Simulation summary

Calculations on α-PbO2-type germanium dioxide with optPBE-vdW yield a calculated largest spacing between adjacent energy levels near the Fermi level of 1.485 eV and a calculated electronic gap between occupied and empty levels of 1.485 eV. Experiment gives GeO2 (rutile, P42/mnm) a band gap of 4.6 eV.
Calculations on wurtzite GaP in P63mc with DFT-PBEsol yield a calculated band gap of 1.3 eV. In the lab, GaP (P63mc) shows a band gap of 2.19 eV (nanostructure, film, 10 K, photoluminescence excitation).
With DFT (r2SCAN), we obtain for a Mo substitutional on W in Zr2W2C3 in R-3m, rhombohedral (1 in 8) a substitution energy E_sub of -0.2 eV.
With HISS+SOC, we obtain for the Li9BiSb2 (001) surface in Immm, orthorhombic (13.9 Å film) a calculated band gap of 1.2 eV.
With DFT (r2SCAN), we obtain for the Ca3Co4Ga2 (010) surface in C2/m, monoclinic (8.2 Å film) a calculated band gap of 0.0 eV.
Calculations on an Ir substitutional on Zr (6-fold site) in hexagonal zirconium monoxide (1 in 27) with optB88-vdW yield a density of states within about 0.4 eV of the Fermi energy of 0.150 states/eV per atom.
Calculations on the Ti6Al2C (111) surface in Fm-3m, cubic (9.4 Å film) with BEEF-vdW (remark: doubtful: it includes the strain energy of another functional's geometry) yield a surface energy γ of 2.0 J m⁻².
Calculations on FeCo3Pd2 in P-3m1 with EAM (force field) (remark: without LO-TO splitting) yield a highest Γ-point phonon frequency of 285 cm-1.
With hybrid DFT (HSE06), we obtain for the YScAg4 (100) surface in Cmmm, orthorhombic (7.6 Å film) a workfunction of 3.7 eV.
With r2SCAN+D3(BJ), we obtain for a Li substitutional on Hg in Cd2Hg2ZnS5 in F222, orthorhombic (1 in 6) a calculated largest spacing between adjacent energy levels near the Fermi level of 1.222 eV and a calculated electronic gap between occupied and empty levels of 0.000 eV.
Calculations on the neutral vanadium vacancy in VMoC in P3m1, trigonal (27-atom cell, from the pure elements) with rMS-RPBEl (remark: doubtful: it includes the strain energy of another functional's geometry) yield a defect formation enthalpy ΔH_f of 4.2 eV.
With DFT (r2SCAN), we obtain for LiCNS in Pnma, orthorhombic a calculated largest spacing between adjacent energy levels near the Fermi level of 3.953 eV and a calculated electronic gap between occupied and empty levels of 3.953 eV.
With LAK, we obtain for BaCa2PSb in P4mm a V/N of 39 Å3/atom.
With r2SCAN+rVV10, we obtain for a 2D sheet of Pb2CdO2I2 in C2/m, monoclinic (1 layer) (remark: doubtful) a hole eff. mass (directional harmonic avg.) of 0.819 m₀.
With DFT (r2SCAN), we obtain for a (010) film of Ta5Sn (about 14 Å thick ({110} on the underlying cubic axes), with V for the outermost Ta) a total magnetic moment per atom of 0.6 μB per atom.
Calculations on delafossite PdCoO2 in R-3m with DFT (r2SCAN) yield a unit-cell parameter a of 2.825 angstrom and a unit-cell edge length c of 17.75 angstrom. Measurements on PdCoO2 (R-3m) find a = 2.831, c = 17.746 Å (delafossite 3R, hexagonal setting, powder X-ray diffraction).